DFT results

Q: What does r2SCAN give for TiAlN2 in R-3m?
A: The near-Fermi-level density of states (DOS, window half-width ≈ 0.2 eV) is 0.325 states/eV per atom and the Fermi velocity averaged over the Fermi surface is 5.043 10⁵ m/s.

Q: What does PBEsol give for Sm4SnPTe2 in P2/m (on the lattice of La4SnPTe2)?
A: The near-Fermi-level density of states (DOS, window half-width ≈ 0.2 eV) is 5.039 states/eV per atom, the DOS spin polarization near EF is 87.85 % and the largest on-site spin moment is 5.510 Bohr magnetons.

Task: estimate the PBEsol result for V2MnSn5Si in C2 (+3.6% biaxial strain in the (001) plane) (remark: doubtful).
Answer: near-Fermi-level density of states (DOS, window half-width ≈ 0.2 eV) 0.634 states/eV per atom, DOS spin polarization near EF -24.01 %, largest on-site spin moment 2.680 Bohr magnetons, strain-induced change in total energy 16.06 meV atom⁻¹ and direction-averaged in-plane stress σip (positive for tension) 3.287 GPa

Task: estimate the HSE06 result for BaVMnP2 in I-4m2 (remark: doubtful).
Answer: near-Fermi-level density of states (DOS, window half-width ≈ 0.2 eV) 0.165 states/eV per atom, DOS spin polarization near EF -99.14 % and largest on-site spin moment 3.789 Bohr magnetons

Task: estimate the HSE06 result for CaFeIrGe2 in I-4m2 (+0.75% biaxial strain in the (100) plane).
Answer: near-Fermi-level density of states (DOS, window half-width ≈ 0.2 eV) 0.288 states/eV per atom, DOS spin polarization near EF 17.94 % and largest on-site spin moment 3.213 Bohr magnetons

Q: What does HSE06 give for LuMgSn2 in P4/nmm?
A: The near-Fermi-level density of states (DOS, window half-width ≈ 0.2 eV) is 0.447 states/eV per atom.

Task: estimate the HSE06 result for Sc4SnSbTe2 in P2/m (on the lattice of Sc4SnAsTe2).
Answer: near-Fermi-level density of states (DOS, window half-width ≈ 0.2 eV) 0.264 states/eV per atom

Q: What does OFR2 give for Y2Pd3ZnSi4 in P-4m2 (-2% biaxial strain in the (001) plane)?
A: The near-Fermi-level density of states (DOS, window half-width ≈ 0.2 eV) is 0.302 states/eV per atom and the direction-averaged in-plane stress σip (positive for tension) is -1.461 GPa.

Q: What does LDA give for Ru3Ni3Ge2Si2 in Cm?
A: The near-Fermi-level density of states (DOS, window half-width ≈ 0.2 eV) is 0.711 states/eV per atom.

Q: What does PBEsol give for D022 niobium trialuminide (-1% biaxial strain in the (110) plane)?
A: The near-Fermi-level density of states (DOS, window half-width ≈ 0.2 eV) is 0.160 states/eV per atom, the Fermi velocity averaged over the Fermi surface is 2.918 10⁵ m/s, the strain-induced change in total energy is 3.431 meV atom⁻¹ and the direction-averaged in-plane stress σip (positive for tension) is -3.589 GPa.

Q: What does LDA give for VAg3 in P63/mmc?
A: The near-Fermi-level density of states (DOS, window half-width ≈ 0.2 eV) is 1.055 states/eV per atom and the largest on-site spin moment is 2.457 Bohr magnetons.

Task: estimate the HISS result for FeIr3 in Pm-3m (on the lattice of UIr3).
Answer: near-Fermi-level density of states (DOS, window half-width ≈ 0.2 eV) 0.628 states/eV per atom, DOS spin polarization near EF -41.40 % and largest on-site spin moment 3.859 Bohr magnetons

Q: What does HSE06 give for Ta2Mo5Co in Pmmm?
A: The near-Fermi-level density of states (DOS, window half-width ≈ 0.2 eV) is 0.395 states/eV per atom, the DOS spin polarization near EF is -0.46 % and the largest on-site spin moment is 1.911 Bohr magnetons.

Task: estimate the WC result for α-TiPt.
Answer: near-Fermi-level density of states (DOS, window half-width ≈ 0.2 eV) 1.016 states/eV per atom and Fermi velocity averaged over the Fermi surface 3.293 10⁵ m/s

Task: estimate the r2SCAN result for trinickel nitride in P6322 (-3% uniaxial strain along [11-20], other dimensions held).
Answer: near-Fermi-level density of states (DOS, window half-width ≈ 0.2 eV) 0.541 states/eV per atom, strain-induced change in total energy 9.383 meV atom⁻¹ and uniaxial stress σ (positive in tension) -10.69 GPa

Task: estimate the HSE06 result for TiAl4 in I4/m.
Answer: near-Fermi-level density of states (DOS, window half-width ≈ 0.2 eV) 0.460 states/eV per atom, G_VRH 38.91 GPa, Hill-averaged Young's modulus 103.1 GPa, elastic stiffness constant C11 129.2 GPa, elastic stiffness constant C12 103.6 GPa and elastic stiffness constant C13 64.55 GPa

Task: estimate the HSE06 result for In2CuCrS4 in Amm2.
Answer: near-Fermi-level density of states (DOS, window half-width ≈ 0.2 eV) 0.050 states/eV per atom, DOS spin polarization near EF 49.09 % and largest on-site spin moment 4.035 Bohr magnetons

Q: What does PBEsol give for V2MoO6 in P-31m?
A: The near-Fermi-level density of states (DOS, window half-width ≈ 0.2 eV) is 0.466 states/eV per atom, the DOS spin polarization near EF is 36.81 % and the largest on-site spin moment is 1.287 Bohr magnetons.

Q: What does PBEsol give for Ti3Ru2Fe in P4/mmm (at 12 GPa)?
A: The near-Fermi-level density of states (DOS, window half-width ≈ 0.2 eV) is 0.329 states/eV per atom.

Q: What does AM05 give for RuIrCo4 in C2/m?
A: The near-Fermi-level density of states (DOS, window half-width ≈ 0.2 eV) is 1.498 states/eV per atom, the DOS spin polarization near EF is -44.60 % and the largest on-site spin moment is 1.848 Bohr magnetons.

Q: What does MVS give for CoPd3Sn4 in P-3m1?
A: The near-Fermi-level density of states (DOS, window half-width ≈ 0.2 eV) is 0.500 states/eV per atom.

Task: estimate the optB86b-vdW result for CeNi in Cmcm.
Answer: near-Fermi-level density of states (DOS, window half-width ≈ 0.2 eV) 2.443 states/eV per atom and Fermi velocity averaged over the Fermi surface 1.506 10⁵ m/s

Q: What does mBEEF give for PtNiF2 in R-3m?
A: The near-Fermi-level density of states (DOS, window half-width ≈ 0.2 eV) is 0.510 states/eV per atom, the Fermi velocity averaged over the Fermi surface is 3.485 10⁵ m/s, the DOS spin polarization near EF is 0.72 % and the largest on-site spin moment is 1.705 Bohr magnetons.

Q: What does HSE06 give for TiZrVTe6 in Cm (on the lattice of HfZrVTe6)?
A: The near-Fermi-level density of states (DOS, window half-width ≈ 0.2 eV) is 0.193 states/eV per atom, the DOS spin polarization near EF is 7.79 % and the largest on-site spin moment is 2.004 Bohr magnetons.

Task: estimate the PBEsol result for Cs2RbRhO6 in Fm-3m (remark: doubtful: the average over energy may be far from the value at the Fermi level itself, and can even change the other way).
Answer: near-Fermi-level density of states (DOS, window half-width ≈ 0.2 eV) 1.353 states/eV per atom

Task: estimate the PBEsol result for Co8Ge in I4/mmm.
Answer: near-Fermi-level density of states (DOS, window half-width ≈ 0.2 eV) 1.016 states/eV per atom, DOS spin polarization near EF -54.38 % and largest on-site spin moment 1.473 Bohr magnetons

Q: What does v2-sregTM give for PrVO3 in Pm-3m?
A: The near-Fermi-level density of states (DOS, window half-width ≈ 0.2 eV) is 1.561 states/eV per atom, the DOS spin polarization near EF is 93.40 % and the largest on-site spin moment is 2.174 Bohr magnetons.
When PrVO3 (P21/c) is measured, the ordered moment is 1.62 μB (single crystal, for Pr, 10 K, single-crystal neutron diffraction).

Task: estimate the rev-vdW-DF2 result for Al5NAs2Sb2 in R3m.
Answer: near-Fermi-level density of states (DOS, window half-width ≈ 0.2 eV) 0.107 states/eV per atom

Q: What does vdW-DF-C09 give for InSbSTe2 in Cm?
A: The near-Fermi-level density of states (DOS, window half-width ≈ 0.2 eV) is 0.481 states/eV per atom.

Task: estimate the r2SCAN result for MnCo2Al5 in I4/mmm.
Answer: near-Fermi-level density of states (DOS, window half-width ≈ 0.2 eV) 0.284 states/eV per atom, DOS spin polarization near EF 17.26 % and largest on-site spin moment 2.755 Bohr magnetons

Task: estimate the PBEsol result for HfV2C2 in R-3m (+1.5% uniaxial strain along [11-20]).
Answer: near-Fermi-level density of states (DOS, window half-width ≈ 0.2 eV) 0.448 states/eV per atom, strain-induced change in total energy 2.789 meV atom⁻¹ and uniaxial stress σ (positive in tension) 5.234 GPa

Task: estimate the WC result for TaNi6Sb in P4/mmm.
Answer: near-Fermi-level density of states (DOS, window half-width ≈ 0.2 eV) 0.738 states/eV per atom